tetragonal TlGaTe2 (space group I4/mcm, No. 140)
functional: DFT-PBEsol
volume: 29.5 Å³/atom
observed: volume 30.48 Å³/atom (diffraction)

zinc-blende ZnS (space group F-43m), -0.75% uniaxial strain along [111]
functional: DFT-PBEsol
volume: 19.2 Å³/atom
observed: unstrained ZnS (F-43m): volume 19.09 Å³/atom (diffraction)

LiBiO2 (space group P4mm), +3% biaxial strain in the (100) plane
functional: vdW-DF2
volume: 16.2 Å³/atom
observed: unstrained LiBiO2 (Ibam): volume 14.51 Å³/atom (diffraction)

trigonal ScCu2GaO4 (space group P-3m1, No. 164)
functional: DFT-PBEsol
volume: 11.8 Å³/atom

rutile TiO2, (001)-plane biaxial strain: -0.5%
functional: GFN1-xTB (tight binding)
volume: 9.2 Å³/atom
observed: unstrained TiO2 (P42/mnm): volume 10.41 Å³/atom (diffraction)

β-LiAl (space group Fd-3m, No. 227)
functional: DFT-r2SCAN
volume: 16.0 Å³/atom

monoclinic MoV3O8 (space group C2/m, No. 12), (001)-plane biaxial strain: -0.75%
functional: DFT-PBEsol
remark: doubtful
volume: 9.9 Å³/atom

trigonal Ir4CoAl3 (space group P3m1, No. 156)
functional: DFT-PBEsol
volume: 13.5 Å³/atom

thortveitite (Sc2Si2O7) (space group C2/m, No. 12), (001)-plane biaxial strain: -3%
functional: DFT-PBEsol
volume: 11.2 Å³/atom
observed: unstrained Sc2Si2O7 (C2/m): volume 11.47 Å³/atom (diffraction)

trigonal WSSe (space group P3m1, No. 156), -1.5% axial strain in the [11-20] direction
functional: PBE+D3(BJ)
volume: 18.4 Å³/atom

orthorhombic CsSnBr3 (space group Pnma, No. 62)
functional: DFT (LDA)
volume: 33.7 Å³/atom

monoclinic ZrS2 (space group P21/c, No. 14)
functional: GFN1-xTB (tight binding)
volume: 21.1 Å³/atom

rhombohedral CdGePAs (space group R3m, No. 160)
functional: DFT-r2SCAN
volume: 24.5 Å³/atom

monoclinic ScSb3SeTe5 (space group Cm, No. 8)
functional: PBE+D3(BJ)
volume: 29.2 Å³/atom

As (space group Im-3m)
functional: PBE+D3
volume: 18.7 Å³/atom
observed: As (R-3m): volume 21.30 Å³/atom (4 K, diffraction)

rhombohedral Pb3Ge2Se5 (space group R-3m, No. 166)
functional: DFT-PBEsol
volume: 25.5 Å³/atom

KGdSeTe (space group R3m), +2.25% biaxial strain in the (0001) plane
functional: MACE-MPA-0+D3(BJ) (machine-learned potential)
volume: 32.6 Å³/atom

CeS (space group Fm-3m)
functional: DFT-PBEsol
volume: 21.9 Å³/atom
observed: volume 24.11 Å³/atom (diffraction)

orthorhombic PtPdSi2 (space group Pmn21, No. 31), P = 3 GPa
functional: MACE-MPA-0 (machine-learned potential)
volume: 14.7 Å³/atom

tetragonal BaTiO2S (space group P4/mmm, No. 123)
functional: DFT-r2SCAN
volume: 16.2 Å³/atom

α-Sn (space group Fd-3m, No. 227)
functional: DFT-PBEsol
volume: 34.9 Å³/atom
observed: volume 34.19 Å³/atom (diffraction)

monoclinic Ge2BiSbTeSe4 (space group Cm, No. 8), (100)-plane biaxial strain: -3.6%
functional: PET-OMat-S (machine-learned potential)
volume: 28.2 Å³/atom

rhombohedral RbTe2Se6 (space group R-3m, No. 166), P = 2 GPa
functional: DFT-PBEsol
volume: 31.5 Å³/atom

rhombohedral ZnSiN2 (space group R3m, No. 160), (0001)-plane biaxial strain: -0.8%
functional: DFT-PBE
volume: 10.7 Å³/atom

rhombohedral Pb2SSe (space group R-3m, No. 166)
functional: DFT-PBE
volume: 28.5 Å³/atom

monoclinic Al4P3Sb (space group Cm, No. 8)
functional: LAK
volume: 22.9 Å³/atom

trigonal SiSn (space group P3m1, No. 156)
functional: DFT (LDA)
volume: 26.5 Å³/atom

fcc Co
functional: MACE-MPA-0 (machine-learned potential)
volume: 10.9 Å³/atom
observed: volume 11.13 Å³/atom (diffraction)

monoclinic C3Si5 (space group Cm, No. 8), P = 8 GPa
functional: DFT (LDA)
volume: 11.1 Å³/atom

cubic LiMgF3 (space group Pm-3m, No. 221)
functional: DFT (LDA)
volume: 8.7 Å³/atom

orthorhombic NbRuCo2 (space group Pmm2, No. 25), +1% axial strain in the [100] direction
functional: DFT-PBEsol
volume: 12.5 Å³/atom

MnFe3 (space group C2/m), +1.5% uniaxial strain along [100]
functional: MEAM (force field)
volume: 12.0 Å³/atom